Calculated properties

Formula & Space group & Case & Functional & Remark & Result & observed \\
\hline
SmV$_3$Ni$_2$ & P6/mmm & - & PBE & - & volume 15.9 Å³/atom & - \\
WMoS3Te & P3m1 & +3% biaxial strain in the (0001) plane & PBE+D3(BJ) & - & energy relative to the unstrained cell 25.08 meV/atom; mean in-plane stress, positive in tension 6.887 GPa & - \\
CoNiSi4 & P4/mmm & -1.5% biaxial strain in the (001) plane & GFN1-xTB (tight binding) & without LO-TO splitting & top optical phonon 365 cm-1 & - \\
PdSeS & P2$_1$/c & - & r²SCAN+rVV10 & - & calculated smallest direct gap 0.934 eV & PdSeS (alloy, Pbca): band gap = 0.65 eV \\
WSSe & P-3m1 & - & GW (G₀W₀@PBE) & doubtful & calculated band gap 1.24 eV & WSSe (P3m1): optical gap = 1.9 eV (film, 1 layer, 0 K, photoluminescence) \\
Si$_5$C$_3$ & P-43m & - & Tersoff (force field) & - & lowest optical phonon at the zone centre (negative if imaginary) 410.0 cm⁻¹ & - \\
Ge$_4$SSe$_3$ & Pm & biaxially strained by -1.6% in the (001) plane & rev-vdW-DF2 & - & lattice constant a 4.319 Å; lattice constant b 3.777 Å; lattice constant c 10.97 Å; density 5.194 g/cm³; mean distance to the nearest neighbour 2.533 Å; shortest distance from Ge to its first shell of neighbours 2.440 Å & - \\
SnGeO$_4$ & P2/c & biaxially strained by -2% in the (001) plane & PBE & - & mean electron mass 0.18 m_e & - \\
WMoS4 & - & sheet, +0.5% biaxial strain in its plane & HSE06@PBE & - & electron affinity 3.81 eV & - \\
CdZnS$_2$ & Pm & +1.5% biaxial strain in (001), no Poisson relaxation & PBE+D3(BJ) & - & hole mass (harmonic mean over directions) 0.355 m_e & - \\
Ni$_2$GaBi & Pmc2$_1$ & - & r²SCAN+rVV10 & - & density of states within about 0.2 eV of the Fermi level 0.316 states/eV per atom & - \\
MoW$_3$S$_8$ & Imm2 & - & PBE+D3(BJ) & - & volume 17.4 Å³/atom & - \\
ScGaO$_3$ & R32 & biaxially strained by -1.2% in the (0001) plane & PBE & without LO-TO splitting & top optical phonon 643 cm-1 & - \\
Sc$_6$GaN$_7$ & Immm & biaxially strained by +1% in the (001) plane & PBEsol & - & calculated band gap 0.16 eV & - \\
Sn$_2$ZrTiO$_6$ & Amm2 & - & RPBE & - & volume 15.4 Å³/atom & - \\
TiGa$_3$O$_6$ & R3 & at the lattice parameters of TiIn$_3$O$_6$ & vdW-DF-cx & - & calculated band gap 0.00 eV & - \\
AuIn$_4$ & C2/m & biaxially strained by +2% in the (100) plane & MS2 & - & density of states within about 0.2 eV of the Fermi level 0.410 states/eV per atom & - \\
W$_2$Si$_3$C$_5$ & P3m1 & - & LDA & doubtful: it includes the strain energy of another functional's geometry & energy of formation 0.19 eV/atom & - \\
rhombohedral barium titanium oxide & - & biaxially strained by -0.8% in the (10-10) plane & PBE & - & volume 13.4 Å³/atom & unstrained BaTiO3 (R3m): volume = 12.84 Å³/atom (diffraction) \\
ZrTiN2 & P4/mmm & - & r2SCAN & - & energy of formation -1.87 eV/atom & - \\
PbSc$_2$SnO$_6$ & P4/mmm & - & PBEsol & - & density 6.517 g/cm³; mean distance to the nearest neighbour 2.160 Å; lattice constant a 4.014 Å; lattice constant c 8.093 Å; mean distance from the Sc site to its 6 nearest neighbours 2.026 Å & - \\
ordered In0.25Ga0.25Al0.5N & P-42m & - & PBEsol & - & static permittivity 10.1 & - \\
AuS & Fm-3m & - & SCAN & - & volume 17.5 Å³/atom & - \\
Ga4As3Sb & R3m & -1.6% biaxial strain in the (0001) plane & LDA & - & volume 23.3 Å³/atom & - \\
trilithium bismuthide & P6$_3$/mmc & -2.4% [0001] uniaxial strain & PBE & - & lowest optical phonon at the zone centre (negative if imaginary) 37.08 cm⁻¹ & - \\
TaSbO$_5$ & I4mm & - & PBE & - & lowest optical phonon at the zone centre (negative if imaginary) -152.6 cm⁻¹ & - \\
calcium zirconium trioxide & P3m1 & biaxially strained by -1% in the (0001) plane & PBE & - & energy relative to the unstrained cell 2.562 meV/atom; mean in-plane stress, positive in tension -3.237 GPa & - \\
GaAl$_4$As$_5$ & I-4 & - & PET-OMAD-S+D3(BJ) (machine-learned potential) & - & volume 22.2 Å³/atom & - \\
platinum(IV) selenide & - & two-dimensional (2D) nanosheet & HSEsol & - & electron affinity 4.29 eV & - \\
CsKY$_2$Cd$_2$N$_4$ & I-42m & biaxially strained by -1.6% in the (001) plane & PBEsol & - & hole mass (harmonic mean over directions) 1.476 m_e; energy relative to the unstrained cell 5.971 meV/atom; mean in-plane stress, positive in tension -2.613 GPa & - \\
MgZnSeTe & Pmm2 & - & LDA & - & energy of formation -0.69 eV/atom & - \\
nickel antimonide sulfide & P2$_1$3 & - & r2SCAN & - & calculated band gap 0.00 eV & band gap = 0 eV (metallic, no gap) \\